Calculated properties

crystal, symmetry, system, functional, remark, highest Γ-point phonon frequency [1/cm], measured
K6O2S, P-31m, -, HSE06, without LO-TO splitting, 298, -
ferroelectric NaNO2, -, -, r2SCAN, without LO-TO splitting, 1367, "highest zone-centre phonon 1327 cm⁻¹ (powder, Raman)"
Sc6O, P-31m, "-4.5% uniaxial strain along [0001], other dimensions held", HSE06, without LO-TO splitting, 371, -
hcp Cd, P63/mmc, -, PBEsol, without LO-TO splitting, 88, -